{"compound": "TiSiC2", "space_group": "P3m1, no. 156", "method": "GGA-PBE", "formation energy from the elements [eV per atom]": -0.16}
{"compound": "SrHfO3", "space_group": "Cmcm", "method": "MACE-MPA-0+D3(BJ) (machine-learned potential)", "formation energy from the elements [eV per atom]": -3.65, "experiment": "SrHfO3 (Pnma): formation enthalpy -3.6969 eV/atom (298 K)"}
{"compound": "TiMoN2", "space_group": "R-3m, no. 166", "method": "SevenNet-0 (machine-learned potential)", "formation energy from the elements [eV per atom]": -1.07}
{"compound": "B2NAs", "space_group": "P-6m2, no. 187", "method": "rVV10", "formation energy from the elements [eV per atom]": 0.69}
{"compound": "H2PbNi2As2O10", "space_group": "C2/m, no. 12", "method": "GGA-PBE", "remark": "not the ground state", "formation energy from the elements [eV per atom]": -1.05}
{"compound": "Al3B5N4P4", "space_group": "Cm, no. 8", "method": "r²SCAN", "remark": "doubtful: it includes the strain energy of another functional's geometry", "formation energy from the elements [eV per atom]": -0.42}
{"compound": "Hf2ZrNb2N5", "space_group": "R-3m, no. 166", "method": "GGA-PBE", "formation energy from the elements [eV per atom]": -1.46}
{"compound": "ordered InSb0.75P0.25", "space_group": "P-43m, no. 215", "method": "r²SCAN", "formation energy from the elements [eV per atom]": -0.24}
{"compound": "ordered AlAs0.75Sb0.25", "space_group": "Cm, no. 8", "method": "GGA-PBEsol", "formation energy from the elements [eV per atom]": -0.33}
{"compound": "HfNbN2", "space_group": "P-6, no. 174", "method": "GGA-PBE", "formation energy from the elements [eV per atom]": -1.36}
{"compound": "ScPbPCl2", "space_group": "P-6m2, no. 187", "method": "DFT-LDA", "formation energy from the elements [eV per atom]": -0.76}
{"compound": "SnGeSeTe", "space_group": "R3m, no. 160", "method": "GGA-PBE", "formation energy from the elements [eV per atom]": -0.26}
{"compound": "WPt", "space_group": "R-3m, no. 166", "method": "r²SCAN", "remark": "doubtful: it includes the strain energy of another functional's geometry", "formation energy from the elements [eV per atom]": -0.02}
{"compound": "ReSbBr", "space_group": "P-6m2", "method": "MACE-MPA-0 (machine-learned potential)", "remark": "doubtful: it includes the strain energy of another functional's geometry", "formation energy from the elements [eV per atom]": 0.46}
{"compound": "PbHgS2", "space_group": "P-4m2, no. 115", "method": "r²SCAN", "formation energy from the elements [eV per atom]": -0.28}
{"compound": "SrPbZr2O6", "space_group": "Pmm2, no. 25", "method": "GGA-PBE", "formation energy from the elements [eV per atom]": -2.89}
{"compound": "Ni3Pt2Mn", "space_group": "P4/mmm", "method": "GGA-PBEsol", "formation energy from the elements [eV per atom]": -0.04}
{"compound": "NbMoSe2S2", "space_group": "P3m1, no. 156", "system": "ordered, space group P3m1, 20% unlike pairs", "method": "PET-OMAD-S (machine-learned potential)", "remark": "doubtful: it includes the strain energy of another functional's geometry", "formation energy from the elements [eV per atom]": -0.92}
{"compound": "Ba2Fe3O5", "space_group": "P2/m, no. 10", "method": "PBE+U", "formation energy from the elements [eV per atom]": -2.07}
{"compound": "sodium bifluoride", "space_group": "R-3m, no. 166", "method": "GGA-PBEsol", "formation energy from the elements [eV per atom]": -2.29, "experiment": "formation enthalpy -920.5 kJ/mol (298.15 K, evaluated thermochemical table)"}
{"compound": "PtPdCl8", "space_group": "Imm2, no. 44", "method": "RPBE", "formation energy from the elements [eV per atom]": -0.40}
{"compound": "Bi2PSe3", "space_group": "P3m1, no. 156", "method": "PBE+D3(BJ)", "formation energy from the elements [eV per atom]": -0.18}
{"compound": "W3Mo3Co7", "space_group": "R3m, no. 160", "method": "r²SCAN", "remark": "doubtful", "formation energy from the elements [eV per atom]": 0.07}
{"compound": "NiAu2AgSn4", "space_group": "P2/m, no. 10", "method": "SevenNet-l3i5 (machine-learned potential)", "formation energy from the elements [eV per atom]": -0.15}
{"compound": "NbTaTi2Si4", "space_group": "Pmm2", "method": "GGA-PBEsol", "formation energy from the elements [eV per atom]": -0.49}
{"compound": "In3Ga2AlP6", "space_group": "P3m1, no. 156", "method": "GGA-PBEsol", "formation energy from the elements [eV per atom]": -0.29}
{"compound": "La3Si7", "space_group": "Cmmm, no. 65", "method": "GGA-PBE", "remark": "doubtful: it includes the strain energy of another functional's geometry", "formation energy from the elements [eV per atom]": -0.29}
{"compound": "Pb3Nb2O8", "space_group": "C2", "method": "r²SCAN", "remark": "doubtful: it includes the strain energy of another functional's geometry", "formation energy from the elements [eV per atom]": -2.18}
{"compound": "MgPbO2", "space_group": "P4mm", "method": "rev-vdW-DF2", "formation energy from the elements [eV per atom]": -1.80}
{"compound": "Cd8SSe4Te3", "space_group": "P3m1, no. 156", "method": "PET-OMAD-S (machine-learned potential)", "formation energy from the elements [eV per atom]": -0.48}
{"compound": "Ru3Ni5Ge2Si2", "space_group": "P3m1", "method": "GGA-PBEsol", "formation energy from the elements [eV per atom]": -0.36}
{"compound": "ordered Mg0.4Zn0.6Te", "space_group": "R3m, no. 160", "method": "PBE+D3(BJ)", "remark": "doubtful: it includes the strain energy of another functional's geometry", "formation energy from the elements [eV per atom]": -0.53}